First-principles data

When rhombohedral sodium beryllium antimonide (Na2BeSb) [R-3m] is calculated with r²SCAN, the volume is 32.7 Å³/atom.
When rhombohedral ZrNI (zirconium nitride iodide) [R-3m] is calculated with r2SCAN+rVV10, the volume is 21.2 Å³/atom.
We ran r2SCAN+rVV10 on tetragonal Y2ThSbO4 [P4/mmm] and found that its volume is 17.7 Å³/atom.
When orthorhombic TlPbI3 (thallium lead triiodide) [Cmcm] is calculated with r2SCAN+rVV10, the volume is 40.6 Å³/atom. When it is measured, the volume is 40.81 Å³/atom (diffraction).
We ran HSE06 on rhombohedral K2SnAs2O6 [R-3m] and found that its volume is 15.3 Å³/atom.
When monoclinic cesium bismuth telluride (CsBi5Te8) [C2/m] is calculated with r2SCAN+rVV10, the volume is 38.0 Å³/atom.
When monoclinic lead platinum fluoride (PbPtF8) [C2] is calculated with r2SCAN+rVV10, the volume is 12.7 Å³/atom.
When rhombohedral Cs8Ta7SbF48 [R-3] is calculated with r²SCAN, the volume is 19.2 Å³/atom.
We ran r²SCAN on orthorhombic cesium sodium zirconium telluride (CsNaZrTe3) [Cmcm] and found that its volume is 36.0 Å³/atom.
When orthorhombic CuNbO2F2 [Cmcm] is calculated with r²SCAN, the volume is 12.7 Å³/atom.
We ran r²SCAN on Ga2GeO5 [C2/m] and found that its volume is 11.6 Å³/atom.
We ran r²SCAN on orthorhombic InO(OH) (indium oxide hydroxide) [Pmn2_1] and found that its volume is 10.0 Å³/atom. In experiments on it, the volume is 9.80 Å³/atom (diffraction).